DFT results

Experiment gives CuTi2S4 (Fd-3m) a volume of 17.89 Å³/atom (293 K, diffraction). With PBEsol, we obtain for spinel CuTi2S4 a volume of 17.2 Å³ per atom. With r²SCAN+rVV10, we obtain for CsRbAuF (space group Cmcm) a volume of 31.7 Å³ per atom. Experiment gives RbCl (Fm-3m) a volume of 35.60 Å³/atom (diffraction). Calculations on RbCl (space group Pm-3m) with r²SCAN+rVV10 yield a volume of 29.3 Å³ per atom. With HSE06, we obtain for LiBiS2 (space group Fd-3m) a volume of 21.4 Å³ per atom. As measured, KIO3 (P1) has a volume of 17.78 Å³/atom (diffraction). With r2SCAN, we obtain for potassium iodate (space group P6_3) a volume of 23.9 Å³ per atom. With PBEsol, we obtain for Cs2Li5P2 (space group P-3m1) a volume of 24.9 Å³ per atom. Calculations on SnH2B2O5 (space group Cm) with r²SCAN+rVV10 yield a volume of 9.4 Å³ per atom. With r²SCAN+rVV10, we obtain for Bi4Te2S (space group R-3m) a volume of 32.7 Å³ per atom. When Tl2Cr2O7 (P-1) is measured, the volume is 16.72 Å³/atom (diffraction). With r²SCAN+rVV10, we obtain for thallium(I) dichromate (space group C2/c) a volume of 16.1 Å³ per atom. Calculations on RbNb3S6 (space group P-3m1) with r2SCAN yield a volume of 25.3 Å³ per atom. With r2SCAN, we obtain for TlSeH (space group P4/nmm) a volume of 24.6 Å³ per atom. Calculations on La4Sn3Sb8 (space group Amm2) with r²SCAN+rVV10 yield a volume of 30.0 Å³ per atom. When NbS (P-6m2) is measured, the volume is 15.55 Å³/atom (diffraction). Calculations on niobium(II) sulfide (space group I4_1md) with r2SCAN yield a volume of 15.6 Å³ per atom. Calculations on Pb2GeSe3 (space group P-3m1) with r²SCAN+rVV10 yield a volume of 26.5 Å³ per atom. Calculations on Li2LuNi (space group Cmcm) with PBEsol yield a volume of 19.4 Å³ per atom. Experiment gives K3Ag3As2 (R-3m) a volume of 27.64 Å³/atom (diffraction). With HSE06, we obtain for K3Ag3As2 (space group R-3m) a volume of 28.5 Å³ per atom.